{"compound": "BaPbMgO2Br2", "space_group": "Cm", "method": "r²SCAN+rVV10", "enthalpy of formation [eV atom⁻¹]": -2.26}
{"compound": "GaB3As2PSb", "space_group": "Cm", "method": "DFT-LDA", "bulk elastic modulus [GPa]": 114}
{"compound": "TaWSi2", "space_group": "Pm", "system": "on the lattice of TaWAl2", "method": "HSE03", "density of states within about 0.2 eV of the Fermi energy [states/eV per atom]": 0.547, "average electron speed at the Fermi level [10⁵ m/s]": 3.700}
{"compound": "Heusler MnCo2Si", "space_group": "Fm-3m", "system": "-1% (001) biaxial strain", "method": "r2SCAN meta-GGA", "softest optical mode frequency at q = 0 (negative if unstable) [cm-1]": 268.9}
{"compound": "SrCu", "space_group": "R-3m", "method": "HSE06 hybrid DFT", "remark": "doubtful", "average electron speed at the Fermi level [10⁵ m/s]": 5.996}
{"compound": "TiZrIn", "space_group": "P63/mmc", "method": "DFT (PBEsol)", "intrinsic resistivity at 300 K [micro-ohm cm]": 53.6}
{"compound": "2-MnP4", "system": "+1% (010) biaxial strain", "method": "DFT-LDA", "V/N [Å3/atom]": 14.2, "experiment": "unstrained MnP4 (P-1): volume 14.61 Å³/atom (diffraction)"}
{"compound": "CoPtAl2", "space_group": "Pmc21", "method": "DFT (PBEsol)", "enthalpy of formation [eV atom⁻¹]": -0.62}
{"compound": "rock-salt ScSe", "method": "LAK", "V/N [Å3/atom]": 21.1, "experiment": "volume 20.09 Å³/atom (diffraction)"}
{"compound": "ScPdF6", "space_group": "P-1", "method": "HSE06 hybrid DFT", "remark": "without LO-TO splitting", "highest-frequency Γ mode without LO–TO splitting [cm-1]": 631}
{"compound": "TaVSi2P2", "space_group": "P4mm", "method": "HSE06 hybrid DFT", "V/N [Å3/atom]": 13.9}
{"compound": "KHCl2", "space_group": "R-3m", "method": "BEEF-vdW", "softest optical mode frequency at q = 0 (negative if unstable) [cm-1]": -43.18}
{"compound": "BeCuSb", "space_group": "R-3m", "method": "r2SCAN meta-GGA", "enthalpy of formation [eV atom⁻¹]": 0.13}
{"compound": "Al4NP2As", "space_group": "Pmm2", "method": "WC", "remark": "doubtful", "electron band mass [m0]": 0.21}
{"compound": "SnVS3Se", "space_group": "P3m1", "method": "r²SCAN+rVV10", "calculated band gap [eV]": 0.00}
{"compound": "Na2CaO2", "space_group": "P-3m1", "method": "DFT (PBEsol)", "c33 [GPa]": 79.53, "c44 [GPa]": 51.47, "Poisson's ratio ν_H in the Hill approximation": 0.238, "longitudinal wave velocity of the polycrystalline aggregate [km s⁻¹]": 6.511, "v_t (polycrystal) [km s⁻¹]": 3.816, "Θ_D (elastic) [K]": 527.0}
{"compound": "TaZr2W2Mo", "space_group": "Amm2", "method": "r2SCAN meta-GGA", "V/N [Å3/atom]": 18.0}
{"compound": "ZnGa3", "space_group": "I4/mmm", "method": "DFT (PBEsol)", "density of states within about 0.2 eV of the Fermi energy [states/eV per atom]": 0.366, "average electron speed at the Fermi level [10⁵ m/s]": 14.66, "polarization-averaged intraband plasma energy [eV]": 11.61, "basal-plane Drude plasma energy ħω_p [eV]": 11.84, "c-axis unscreened plasma energy [eV]": 11.15, "⟨ρλ⟩ (orientational average) [10⁻¹⁶ Ω m²]": 5.898}
{"compound": "CuNi2Si", "space_group": "P4/mmm", "method": "DFT (PBEsol)", "density of states within about 0.4 eV of the Fermi energy [states/eV per atom]": 0.507, "Voigt–Reuss–Hill shear modulus [GPa]": 93.26, "isotropic Young's modulus in the Voigt–Reuss–Hill (VRH) scheme [GPa]": 244.8, "largest normal-mode wavenumber at the simulation cell's Brillouin-zone center [cm-1]": 331.0, "Poisson's ratio ν_H in the Hill approximation": 0.312, "longitudinal wave velocity of the polycrystalline aggregate [km s⁻¹]": 6.492}
{"compound": "BiSe", "space_group": "Fm-3m", "method": "HSE06 hybrid DFT", "calculated band gap [eV]": 0.00}
{"compound": "SrCaIr2Si2", "space_group": "P4mm", "method": "DFT (PBEsol)", "bulk elastic modulus [GPa]": 54}
{"compound": "Li2LuAlO4", "space_group": "I-42m", "method": "DFT (PBEsol)", "V/N [Å3/atom]": 10.0}
{"compound": "AuGaO2", "space_group": "R-3m", "method": "HSE06 hybrid DFT", "calculated minimum vertical band gap [eV]": 2.925}
{"compound": "MgCd2ZnS2O2", "space_group": "Pm", "method": "HSE06 hybrid DFT", "average distance between O and its 4 nearest neighbours [Å]": 2.102, "average distance between S and its 4 nearest neighbours [Å]": 2.476}
{"compound": "ordered Ba2Mg0.5Zn0.5", "space_group": "P4/mmm", "method": "r2SCAN meta-GGA", "theoretical density [g/cm3]": 3.761, "mean NN distance [Å]": 3.635, "cell parameter a [Å]": 4.248, "unit-cell edge length c [Å]": 15.63, "mean distance d_avg of the 8 nearest atoms from the Zn site [Å]": 3.547}
{"compound": "CaMgTl2Cl6", "space_group": "R-3", "method": "r2SCAN meta-GGA", "V/N [Å3/atom]": 27.0}
{"compound": "ordered ZnS0.8Se0.2", "space_group": "R3m", "method": "SevenNet-l3i5 (machine-learned potential)", "Voigt–Reuss–Hill shear modulus [GPa]": 27.90, "isotropic Young's modulus in the Voigt–Reuss–Hill (VRH) scheme [GPa]": 73.60, "c11 [GPa]": 112.6, "c12 [GPa]": 49.08, "c13 [GPa]": 41.44, "c33 [GPa]": 120.7}
{"compound": "Sr4Te3", "space_group": "R-3m", "system": "+2% [11-20] uniaxial strain, lateral dimensions fixed", "method": "DFT (PBEsol)", "softest optical mode frequency at q = 0 (negative if unstable) [cm-1]": 37.08}
{"compound": "Ta2W2Ag", "space_group": "I4/mmm", "method": "HSE06 hybrid DFT", "remark": "without LO-TO splitting", "highest-frequency Γ mode without LO–TO splitting [cm-1]": 193}
{"compound": "V5Mo", "space_group": "P-3m1", "system": "+2.4% (0001) biaxial strain", "method": "PET-OMAD-S (machine-learned potential)", "remark": "without LO-TO splitting", "highest-frequency Γ mode without LO–TO splitting [cm-1]": 290}
{"compound": "TaPt2", "space_group": "I4/mmm", "method": "DFT (PBEsol)", "bulk elastic modulus [GPa]": 278}
{"compound": "ZnGa2GeN4", "space_group": "Pmm2", "method": "HSE12", "calculated minimum vertical band gap [eV]": 2.253, "experiment": "ZnGa2GeN4 (alloy, P63mc): band gap 3.02 eV"}